Calculated properties

According to DFT-r2SCAN, CaScTeSe in R3m has a volume of 25.5 Å³/atom.
At the DFT-HSE06 level, Sc3Te2Se in P-3m1 (-1.5% uniaxial deformation along [0001]) shows a volume of 23.3 Å³/atom.
According to DFT-r2SCAN, ordered CuS0.5Te0.5 in P-4m2 has a volume of 20.6 Å³/atom.
At the Tersoff (force field) level, 8H-carborundum ((0001) in-plane biaxial strain of +0.5%) shows a volume of 10.2 Å³/atom. Experiment gives unstrained SiC (8-layer polytype, P63mc) a volume of 10.34 Å³/atom (diffraction).
At the HSEsol level, Hf2CoN in Cmcm (-2.4% uniaxial strain along [010]) shows a volume of 13.3 Å³/atom.
According to r2SCAN+rVV10, WMoIrPt in Pmmm has a volume of 14.9 Å³/atom.
According to DFT-r2SCAN, ordered NaIn0.5Ga0.5Se2 in I-4 has a volume of 28.4 Å³/atom.
At the DFT-PBEsol level, CdHg2Zn2Se5 in Imm2 shows a volume of 26.0 Å³/atom.
At the PET-OMAD-S (machine-learned potential) level, BaCaAlAu2 in I-4m2 shows a volume of 25.5 Å³/atom.
According to r2SCAN+SOC, YMgB4 in P6/mmm (2/2 SL) has a volume of 10.8 Å³/atom.
At the PBE0+SOC level, CaWS4 in I41/a shows a volume of 24.6 Å³/atom.
According to DFT-PBEsol, LaRhGe in P4/nmm has a volume of 21.1 Å³/atom.